DFT results

DFT-LDA predicts that monoclinic S1 Se3 Zn4 (space group Cm) has a V/N of 21.0 Å³/atom.

DFT (PBE) predicts that cubic Ag1 Al3 (space group Pm-3m) has a V/N of 16.9 Å³/atom.

EAM (force field) gives NiAgAl3 (space group P3m1) (+2.4% biaxial strain in the (0001) plane) (remark: doubtful: it relaxed to a cell whose proportions differ from the given one's by over 8%) a V/N of 17.4 Å³/atom.

revPBE predicts that rhombohedral C5 Ta8 (space group R-3m) has a V/N of 13.4 Å³/atom.

DFT-LDA gives rhombohedral N1 Si1 Ta1 Zr1 (space group R3m) a V/N of 14.1 Å³/atom.

MEAM (force field) gives monoclinic Co4 Fe3 Ni5 (space group P2/m) a V/N of 11.3 Å³/atom.

DFT (r2SCAN) gives cubic AlV2O4 (started as Imma) (remark: not the ground state) a V/N of 10.2 Å³/atom. Experiment gives it a volume of 9.82 Å³/atom (diffraction).

DFT-LDA predicts that trigonal Mo4 S1 Se3 Te4 (space group P3m1) (-1.6% biaxial strain in the (0001) plane) has a V/N of 21.3 Å³/atom.

AM05 gives orthorhombic As1 In3 P1 Sb1 (space group Imm2) (+1.5% biaxial strain in the (001) plane) a V/N of 29.9 Å³/atom.

DFT (PBE) predicts that Mg7SiN6 (space group Ibam) (+0.8% biaxial strain in the (001) plane) has a V/N of 11.7 Å³/atom.

DFT-LDA gives tetragonal Mo1 O12 W3 (space group I4mm) a V/N of 13.7 Å³/atom.

DFT (r2SCAN) gives hexagonal C2 Ga1 V1 (space group P63mc) a V/N of 12.1 Å³/atom.

SevenNet-l3i5 (machine-learned potential) gives Ga3P2As (space group P3m1) a V/N of 21.7 Å³/atom.

DFT (PBE) predicts that Al3InN4 (space group Pm-3m) has a V/N of 9.9 Å³/atom.

PET-OMAD-S (machine-learned potential) gives face-centered cubic ruthenium a V/N of 13.4 Å³/atom. Experiment gives Ru (P63/mmc) a volume of 13.57 Å³/atom (diffraction).

PET-MAD-S 1.6 (machine-learned potential) gives orthorhombic C1 Na6 S1 (space group Pmmm) (at 1.5 GPa) a V/N of 24.7 Å³/atom.

rVV10 predicts that trigonal Se5 Te3 Ti3 W1 (space group P3m1) (at 0.5 GPa) has a V/N of 24.0 Å³/atom.

DFT-LDA predicts that Cu2ZnGeSe4 (space group I-4) (-3% biaxial strain in the (100) plane) has a V/N of 20.2 Å³/atom. In the lab, unstrained Cu2ZnGeSe4 (I-42m) shows a volume of 21.73 Å³/atom (diffraction).

PW91 gives alpha-AuTi3 a V/N of 16.9 Å³/atom. Experimentally, it has a volume of 17.83 Å³/atom (diffraction).

MACE-MPA-0 (machine-learned potential) predicts that In5GaN6 (space group Cm) (+0.8% uniaxial strain along [001]) has a V/N of 15.4 Å³/atom.

DFT (r2SCAN) gives cubic Re1 Ru2 Si1 (space group Fm-3m) (remark: doubtful) a V/N of 13.9 Å³/atom.

EAM (force field) predicts that Ti (space group Im-3m) (at 5 GPa) has a V/N of 16.3 Å³/atom. In the lab, Ti (Im-3m) at ambient pressure shows a volume of 17.68 Å³/atom (298 K, diffraction).

RPBE gives Mo (space group Im-3m) a V/N of 16.0 Å³/atom. Experimentally, it has a volume of 15.58 Å³/atom (diffraction).

MACE-MPA-0 (machine-learned potential) gives hexagonal cupric oxide (CuO) (space group P63/mmc) (at 2.5 GPa) a V/N of 12.5 Å³/atom. Measurements on CuO (C2/c) at ambient pressure find a volume of 10.11 Å³/atom (diffraction).

MACE-MPA-0 (machine-learned potential) gives Cu2CdMnCl6 (space group R3) (remark: doubtful: it relaxed to a cell whose proportions differ from the given one's by over 8%) a V/N of 27.7 Å³/atom.

EAM (force field) gives monoclinic Mo3 W5 (space group P2) a V/N of 15.8 Å³/atom.

rev-vdW-DF2 gives CrSe2 (space group P-3m1) (+1.5% biaxial strain in the (0001) plane) a V/N of 20.1 Å³/atom.

DFT (r2SCAN) gives rhombohedral Bi (space group R-3m) a V/N of 36.7 Å³/atom. In experiments on Bi (R-3m), the volume is 35.38 Å³/atom (diffraction).

MACE-MPA-0 (machine-learned potential) gives α-tungsten monoboride (space group I41/amd) a V/N of 10.5 Å³/atom. In the lab, it shows a volume of 10.27 Å³/atom (diffraction).

PET-OMat-S (machine-learned potential) gives monoclinic Ag2 Cs3 K1 Sb2 (space group Pm) a V/N of 42.0 Å³/atom.

MACE-MPA-0 (machine-learned potential) predicts that cubic Ba3 Sr1 Te4 (space group Pm-3m) (+1% uniaxial strain along [110]) has a V/N of 43.1 Å³/atom.

CHGNet 0.3.0 (machine-learned potential) gives Nb3Sb (space group Pm-3n) (-2.4% biaxial strain in the (001) plane) a V/N of 18.5 Å³/atom. In experiments on unstrained Nb3Sb (Pm-3n), the volume is 18.24 Å³/atom (diffraction).